Simulation summary

compound, space group, case, functional, remark, highest-frequency Γ mode without LO–TO splitting [cm-1], experiment
epsilon-InSe, P-6m2, [0001] axis strained uniaxially by +1.6%, PET-OMAD-S+D3(BJ) (machine-learned potential), without LO-TO splitting, 229, unstrained InSe (P-6m2): highest zone-centre phonon = 226 cm⁻¹ (Raman scattering)
TaIrSi, F-43m, -, PET-MAD-S 1.6 (machine-learned potential), without LO-TO splitting, 303, -
Ga3BP4, Pmm2, -, PET-MAD-S 1.6 (machine-learned potential), without LO-TO splitting, 649, -
CuAu-type AgInS2, -, -, GGA-PBEsol, without LO-TO splitting, 289, -